Computed values

In2GaAs3 (P3m1) was studied in PBEsol, where its lowest optical phonon at the zone centre (negative if imaginary) equals 29.14 cm⁻¹.

Within r²SCAN, TaVMn4Ga2 (I4/mmm) (remark: doubtful) is found to have a lowest optical phonon at the zone centre (negative if imaginary) of 79.30 cm⁻¹.

Within PBEsol+DMFT, A15 Nb3Ir is found to have a largest lasting moment of a d shell in the paramagnet of 0.093 μB, a largest instantaneous moment of a d shell of 1.720 μB and a mass enhancement of the quasiparticles of 1.088.

Within r2SCAN+rVV10, PtNi2Co3 (P4/mmm) is found to have a volume of 11.5 Å³ per atom.

LaRhZnGe2 (I-4m2) was studied in PBEsol, where its elastic constant C33 equals 170.2 GPa, its elastic constant C44 equals 50.22 GPa, its Drude plasma energy (mean over directions) equals 3.536 eV, its Drude plasma energy (in the basal plane) equals 3.311 eV, its Drude plasma energy (along c) equals 3.949 eV and its resistivity times mean free path, ρλ (mean over directions) equals 17.78 10⁻¹⁶ Ω m².

Within BLYP, Ag3AsO4 (R3c) (on the lattice of Ag3PO4) is found to have a theoretical band gap of 0.21 eV. In the lab, unstrained Ag3AsO4 (P-43n) shows a band gap of 1.6 eV (powder).

Y4HfZr3Sb4 (C2/m) was studied in r2SCAN+rVV10, where its density of states within about 0.4 eV of the Fermi level equals 0.882 states/eV per atom and its energy of mixing from YZrSb and YHfSb in the I4/mmm structure equals 0.086 meV/atom.

Within r²SCAN, Cs2RbTlPd2S4 (Cm) (+1.12% shear strain between [001] and [010]) is found to have a mean distance to the nearest neighbour of 2.759 Å, a shortest distance from Rb to its first shell of neighbours of 3.469 Å and a longest distance from Rb to its first shell of neighbours of 4.494 Å.

Cd2HgZnSe3S (Pmm2) was studied in PBEsol, where its bulk modulus equals 56 GPa.

digallium pentatelluride (Ga2Te5) (Cmc2_1) was studied in r2SCAN+D3(BJ) (remark: without LO-TO splitting), where its highest zone-center phonon equals 251 cm⁻¹.

Within DD-r2SCANH, K2SeI4 (I4/mmm) (+2.25% shear strain between [001] and [110]) is found to have a theoretical band gap of 3.11 eV.

HgZn3Se2Te2 (P3m1) (-1.5% uniaxial strain along [11-20]) was studied in HSE06, where its theoretical smallest direct gap equals 0.454 eV.